Simulation summary

HSE06 predicts that SrLaSbS in No. 160 (keeping the SrLaAsS lattice) has a calculated minimum direct energy gap of 0.851 eV. HSE06 gives Na2CuAsS4 in I-42m (on the lattice of Na2CuSbS4) a calculated minimum direct energy gap of 2.056 eV. GW (G0W0 from r2SCAN) predicts that AlSc2Ga2N5 in No. 166 has a calculated minimum direct energy gap of 2.753 eV. HSE06 predicts that CuCNS in No. 186 (-0.5% biaxial strain parallel to (10-10)) has a calculated minimum direct energy gap of 3.637 eV. Measurements on CuCNS (rhombohedral beta-CuCNS, R3m) find a smallest direct gap of 3.84 eV (film, UV-vis absorption). QSGW gives TiRuTe in No. 216 (keeping the TiFeTe lattice) a calculated minimum direct energy gap of 2.361 eV. r2SCAN+D4 gives Al2Ga3BP6 in No. 25 a calculated minimum direct energy gap of 1.041 eV. vdW-DF-C09 predicts that Au2ZnSiS2Te2 in C2 has a calculated minimum direct energy gap of 1.205 eV. TPSS gives BaPbF6 in No. 148 a calculated minimum direct energy gap of 3.403 eV. r2SCAN gives SnPbSi2O8 in No. 12 a calculated minimum direct energy gap of 1.652 eV. LDA gives SiGeCl4 in No. 31 a calculated minimum direct energy gap of 1.895 eV. HSE06 predicts that Li4SrAs2 in No. 166 has a calculated minimum direct energy gap of 2.220 eV. HSE06+D3 gives LaBrI2 in No. 63 (under biaxial strain of +3% in the (010) plane, other dimensions fixed) a calculated minimum direct energy gap of 3.650 eV, an energy difference ΔE with respect to the unstrained lattice of 13.32 meV/atom and an average of the two in-plane principal stresses (tension taken as positive) of 1.774 GPa.